Computed values

| Crystal | Symmetry | Case | experiment | Functional | Result |
|---|---|---|---|---|---|
| hafnium tungsten oxide (HfWO<sub>5</sub>) | Pmma | Mo<sub>W</sub> center, substituted fraction x = 1/4 | - | DFT (PBE) | unit-cell edge length a 7.445 Å; unit-cell edge length b 3.852 Å; cell length c 6.292 Å; average distance from the dopant site to its 6 nearest neighbors 1.914 Å; atomic volume change ΔΩ/Ω<sub>0</sub> -0.254 % |
| rhombohedral KNbO3 | R3m | Ta substituting for Nb, 1 in 7 | - | DFT (PBE) | unit-cell edge length a 5.730 Å; cell length c 7.048 Å; average distance from the dopant site to its 3 nearest neighbors 1.921 Å; atomic volume change ΔΩ/Ω<sub>0</sub> -0.348 % |
| lithium platinum antimonide (Li<sub>2</sub>PtSb) | F-43m | - | - | DFT (PBE) | unit-cell edge length a 6.356 Å; crystallographic density D<sub>x</sub> 8.557 g/cm3; average nearest-neighbor distance 2.752 Å; smallest interatomic separation 2.752 Å |
| Tl<sub>2</sub>SiF<sub>6</sub> | Fm-3m | - | a = 8.563 Å (293 K, powder X-ray diffraction) | DFT (PBEsol) | unit-cell edge length a 8.427 Å |
| B<sub>3</sub>BiAsSb | P3m1 | Se<sub>As</sub> center, substituted fraction x = 1/4 | - | DFT (PBEsol) | unit-cell edge length a 3.679 Å; cell length c 8.906 Å; average distance from the dopant site to its 4 nearest neighbors 2.263 Å; atomic volume change ΔΩ/Ω<sub>0</sub> 1.022 % |
| TaW<sub>3</sub>GeSi<sub>7</sub> | Cm | - | - | r2SCAN meta-GGA | unit-cell edge length a 8.565 Å; unit-cell edge length b 3.234 Å; cell length c 12.56 Å; angle β between the conventional lattice vectors a and c 106.9 ° |
| theta-Al<sub>2</sub>Cu | I4/mcm | - | a = 6.06, c = 4.876 Å (powder XRD), density 4.35 g/cm³ | DFT-LDA | unit-cell edge length a 5.952 Å; cell length c 4.744 Å; crystallographic density D<sub>x</sub> 4.645 g/cm3; average nearest-neighbor distance 2.480 Å; smallest interatomic separation 2.372 Å |
| TaWSe<sub>2</sub>Te<sub>2</sub> | P3m1 | N<sub>Se</sub> center (next to 3 W), 12.5% N-doped, under +2% (0001) epitaxial strain | - | rev-vdW-DF2 | unit-cell edge length a 3.557 Å; cell length c 13.37 Å; average distance from the dopant site to its 3 nearest neighbors 2.015 Å; atomic volume change ΔΩ/Ω<sub>0</sub> -0.425 % |